Simulation summary

Calculations on BiTaO4 [Pnna] with r²SCAN, corrected for spin-orbit coupling yield a ΔH<sub>f</sub> of -2.3 eV atom⁻¹. With PBE, we obtain for rock-salt TiN [Fm-3m] a bulk modulus B of 279 GPa. Experimentally, it has a bulk modulus of 318 GPa (rock-salt). Calculations on β-NaFeO2-type LiGaS<sub>2</sub> with LAK yield a ΔH<sub>f</sub> of -1.3 eV atom⁻¹. With PBE0, we obtain for Mn1 P1 S3 [C2/m, No. 12] (geometry from r2SCAN plus rVV10 nonlocal correlation) a calculated direct gap E<sub>g</sub>^dir of 3.73 eV. As measured, it has a band gap of 3.0 eV. Calculations on A15 V3Ge [Pm-3n] with revPBE+D3 yield a unit-cell edge length a of 4.663 angstrom. In experiments on it, a = 4.785 Å (polycrystal, X-ray powder diffraction). With B3LYP, we obtain for Bi2MoO6 [P21/c] (remark: it relaxed far from the starting structure) a unit-cell edge length a of 17.598 angstrom, a lattice constant b of 23.065 angstrom, a unit cell dimension c of 5.795 angstrom and a lattice angle β of 89.78 °. With r2SCAN, we obtain for Y-124 (Ba<sub>2</sub>YCu<sub>4</sub>O<sub>8</sub>) a bulk modulus B of 118 GPa. As measured, Ba2YCu4O8 (Cmmm) has a bulk modulus of 108.4 GPa (powder, synchrotron X-ray diffraction in helium at room temperature). Calculations on Eu1 Ge1 K1 S4 [P2<sub>1</sub>, No. 4] with r²SCAN0 yield a calculated bandgap of 2.1 eV. Experimentally, it has a band gap of 1.71 eV (monoclinic). Calculations on C2 Ca1 K2 O6 [R-3m, No. 166] with vdW-DF2 yield a unit-cell edge length a of 5.463 angstrom and a unit cell dimension c of 18.322 angstrom. In experiments on it, a = 5.38, c = 18.12 Å (X-ray diffraction). Calculations on cubic Laves phase YbAl<sub>2</sub> with vdW-DF3-opt2 yield a ΔH<sub>f</sub> of -0.4 eV atom⁻¹. Calculations on 3R-AgInO<sub>2</sub> with vdW-DF3-opt2 yield a ΔH<sub>f</sub> of -1.2 eV atom⁻¹. Calculations on melilite-type Sr<sub>2</sub>MgSi<sub>2</sub>O<sub>7</sub> (with r2SCAN cell and atomic positions) with G₀W₀@r²SCAN yield a calculated direct gap E<sub>g</sub>^dir of 8.06 eV. With vdW-DF-cx, we obtain for cubic HgF<sub>2</sub> a ΔH<sub>f</sub> of -1.4 eV atom⁻¹. Measurements on it find a formation enthalpy of -405 kJ/mol (298 K). With BLYP, we obtain for Magnéli phase V<sub>5</sub>O<sub>9</sub> a ΔH<sub>f</sub> of -2.5 eV atom⁻¹. In experiments on it, the formation enthalpy is -3380.4 kJ/mol (298 K). With vdW-DF3-opt2, we obtain for orthorhombic Ni<sub>4</sub>B<sub>3</sub> a unit-cell edge length a of 11.906 angstrom, a lattice constant b of 2.991 angstrom and a unit cell dimension c of 6.549 angstrom. As measured, it has a = 11.954, b = 2.982, c = 6.568 Å (diffraction, on the paper's own axes). With r²SCAN+D4, we obtain for alpha-CsCl an aggregate shear modulus of 11.4 GPa, an isotropic Young's modulus of 28.5 GPa, an isotropic Poisson ratio ν of 0.252, an elastic modulus C<sub>11</sub> of 38.1 GPa, an elastic modulus C<sub>12</sub> of 9.6 GPa and an elastic modulus C<sub>13</sub> of 9.6 GPa. As measured, it has a shear modulus of 10 GPa (cubic, polycrystal, 293 K), a Young's modulus of 25 GPa, a Poisson's ratio of 0.27 (cubic, polycrystal, 293 K), a C11 of 36.83 GPa (CsCl type, single crystal, 286 K, adiabatic) and a C12 of 8.82 GPa (CsCl type, single crystal, 298 K). With PBE0, we obtain for Ba1 O5 Tm2 Zn1 [Pnma, No. 62] a unit-cell edge length a of 12.167 angstrom, a lattice constant b of 5.636 angstrom and a unit cell dimension c of 6.984 angstrom. In experiments on Ba1 O5 Tm2 Zn1 (Pnma), a = 12.255, b = 5.678, c = 7.019 Å (diffraction, on the paper's own axes). With r²SCAN+D3, we obtain for orthorhombic Sb<sub>2</sub>Se<sub>3</sub> [Pnma, No. 62] a high-frequency dielectric constant of 15.0. When it is measured, the electronic permittivity is 15.1 (Sb2S3 type, single crystal, along c, 300 K, infrared reflectivity). With revPBE, we obtain for Fe1 O1 [Fm-3m, No. 225] a mean atomic volume of 10 A^3/atom. As measured, it has a volume of 10.12 Å³/atom (298 K, diffraction). With HSE06+D3, we obtain for YGG (Y<sub>3</sub>Ga<sub>5</sub>O<sub>12</sub>) a bulk modulus B of 183 GPa. In experiments on it, the bulk modulus is 175 GPa (garnet, single crystal, from measured elastic constants, Brillouin scattering). Calculations on MoPt [Pmma] with PBE yield a ΔH<sub>f</sub> of -0.3 eV atom⁻¹. Calculations on SrSn2Se4 [Fdd2] (on the r2SCAN+rVV10 structure) with HSE06 (remark: it relaxed far from the starting structure) yield a calculated direct gap E<sub>g</sub>^dir of 1.93 eV. With r²SCAN+rVV10, corrected for spin-orbit coupling, we obtain for I1 Sb1 Te1 [C2/m, No. 12] a ΔH<sub>f</sub> of -0.2 eV atom⁻¹. As measured, it has a formation enthalpy of -55.9 kJ/mol (at 298 K, by electromotive force measurements). With HSE06+D3, we obtain for D03 Fe<sub>3</sub>Ga a unit-cell edge length a of 5.830 angstrom. When it is measured, a = 5.812 Å. With PBE0, we obtain for Ba2ZnWO6 [Fm-3m] a high-frequency dielectric constant of 4.29. Calculations on BeI2 [I41/acd] with r2SCAN yield a mean atomic volume of 36 A^3/atom. Measurements on it find a volume of 33.01 Å³/atom (diffraction). Calculations on Ruddlesden-Popper Ba<sub>3</sub>Zr<sub>2</sub>S<sub>7</sub> [P4<sub>2</sub>/mnm, No. 136] with PBE0 yield a calculated direct gap E<sub>g</sub>^dir of 2.38 eV. When it is measured, the band gap is 1.28 eV (single crystal, 295 K, photoluminescence peak). Calculations on 1T-SnS<sub>2</sub> with PBE yield a mean atomic volume of 28 A^3/atom. With BLYP, we obtain for La2S3 [Pnma] a longitudinal sound velocity of 4.51 km/s, a shear wave velocity of 2.34 km/s and a Debye temperature θ<sub>D</sub> of 259 K. As measured, it has a Debye temperature of 317 K (α). Calculations on Ba1 S5 Sn2 [Pccn, No. 56] (geometry from r2SCAN plus rVV10 nonlocal correlation) with G₀W₀@r²SCAN yield a calculated direct gap E<sub>g</sub>^dir of 2.85 eV. Calculations on CsCl-type ScAg with LAK yield a mean atomic volume of 21 A^3/atom. As measured, it has a volume of 19.86 Å³/atom (diffraction). With HSE06, we obtain for CrVO4-type InVO<sub>4</sub> (with r2SCAN cell and atomic positions) a calculated bandgap of 4.7 eV.